Within r²SCAN, Ba2SrCu6Al3 [C2/m] is found to have a calculated energy gap of 0.00 eV.

Ag3VTe4 [P-43m] (under biaxial strain of +1% in the (110) plane) was studied in MN15-L, where its calculated min. direct gap equals 0.822 eV.

Within PBEsol, Sr3CuAg2As3 [R32] is found to have a N(E) within ~0.2 eV of EF of 0.202 states/eV per atom.

Within PBEsol, GaAlNP [P3m1] (-1.5% strain applied along the [11-20] axis) is found to have a lowest zone-center optical phonon frequency (negative if imaginary) of 65.15 cm⁻¹.

TiNbGaAl [Pmmm] was studied in r²SCAN, where its longest Al–X distance (X = first-shell neighbor) equals 2.861 angstrom.

TlCu3O2 [P2] was studied in PBEsol, where its lowest zone-center optical phonon frequency (negative if imaginary) equals 22.58 cm⁻¹.

CaMg2Cd2 [I4/mmm] was studied in LAK, where its N(E) within ~0.2 eV of EF equals 0.512 states/eV per atom.

Within HSE06+D3, PbBrI [R-3m] (P = 1 GPa) is found to have a calculated min. direct gap of 2.825 eV.

Mg2SiGeO6 [C2/m] was studied in PBEsol, where its cell volume per atom equals 8.7 Å³ per atom.

Within HLE16, Li2SiSSe2 [Cmc21] is found to have a hole conductivity effective mass (directional harmonic mean) of 1.263 m0.

LuZnAsO [R-3m] was studied in PBEsol (remark: without LO-TO splitting), where its maximum zone-center phonon frequency (no LO-TO splitting) equals 477 cm⁻¹.

Within WC, BeCdSe2 [Cm] (P = 1 GPa) is found to have a calculated min. direct gap of 1.393 eV.

Within LDA, L12 CrPd3 [Pm-3m] (-1.5% uniaxial strain along [001]) is found to have a cell volume per atom of 13.7 Å³ per atom.

In3BN2As2 [Cm] (on the lattice of Ga3BN2As2) was studied in r²SCAN, where its mean nearest-neighbor separation equals 1.900 angstrom and its average distance from the In site to the atoms in its nearest-neighbour shell equals 2.077 angstrom.

Within MACE-MPA-0 (machine-learned potential), ordered LaAl0.5Ga0.5 [Amm2] (remark: without LO-TO splitting) is found to have a maximum zone-center phonon frequency (no LO-TO splitting) of 208 cm⁻¹.

Within r²SCAN, Sn8S3Se4Te [R3m] (remark: doubtful: the gap is so narrow that the bands may be inverted) is found to have an electron effective mass m* of 0.14 m0.

Within r²SCAN, Sc3InN4 [I4/mmm] (+2% uniaxial strain along [001], other dimensions held) is found to have a calculated energy gap of 0.99 eV.

CsBe4P3 [P4/mmm] was studied in PBEsol, where its bulk modulus K equals 57 GPa.

Within HSE06, Ta8Ag [I4/mmm] is found to have a cell volume per atom of 18.0 Å³ per atom.

Ga2Al3N3P2 [R3m] was studied in r²SCAN, where its cell volume per atom equals 14.2 Å³ per atom.

AgAlP2Se5S [P1] was studied in HSE06+D3, where its lowest zone-center optical phonon frequency (negative if imaginary) equals 34.10 cm⁻¹.

Within MVS, ordered Cd0.75Hg0.25S0.5Te0.5 [P3m1] (P = 6 GPa) is found to have a calculated min. direct gap of 0.978 eV.

Measurements on unstrained AgAlSe2 (I-42d) find a volume of 23.83 Å³/atom (diffraction). AgAlSe2 [P3m1] (+1.5% strain applied along the [1-100] axis) was studied in PBEsol+D3(BJ), where its cell volume per atom equals 20.3 Å³ per atom.

LiLuS2 [I41/amd] was studied in LDA, where its calculated energy gap equals 1.55 eV.

Within LDA, ordered Mg0.25Cd0.25Zn0.5S [R3m] is found to have a cell volume per atom of 20.7 Å³ per atom.

Within PBEsol, Sr4Li3AgAs4 [Imm2] (remark: doubtful) is found to have a mean electronic dielectric constant ε∞ of 10.09 and a zero-frequency electronic refractive index (directional average) of 3.177.

Ta2Nb3C2N3 [P-6m2] was studied in r²SCAN, where its crystal density equals 10.57 g/cc, its mean nearest-neighbor separation equals 2.224 angstrom, its unit-cell parameter a equals 2.989 angstrom, its lattice parameter c equals 14.35 angstrom and its average Nb-site bond length (6 nearest neighbors) equals 2.247 angstrom.

Within MACE-MPA-0 (machine-learned potential), CsAlSeS [Ama2] (+0.5% strain applied along the [001] axis) is found to have a cell volume per atom of 37.1 Å³ per atom.

Within r²SCAN, GeSb4STe6 [P-3m1] (remark: doubtful: it includes the strain energy of another functional's geometry) is found to have a formation energy of -0.13 eV/atom.

Within r²SCAN, TlScF6 [R-3] (+3.6% strain applied along the [0001] axis) is found to have a strain energy per atom of 2.060 meV per atom and a uniaxial stress (+ tensile, − compressive) of 1.331 GPa.

Ga3AlAs2Sb2 [P3m1] (-1% biaxial strain in the (11-20) plane) was studied in r²SCAN, where its lowest zone-center optical phonon frequency (negative if imaginary) equals 38.47 cm⁻¹.

Within WC, CaCdCu4O6 [Pmm2] (remark: doubtful: it includes the strain energy of another functional's geometry) is found to have a formation energy of -1.03 eV/atom.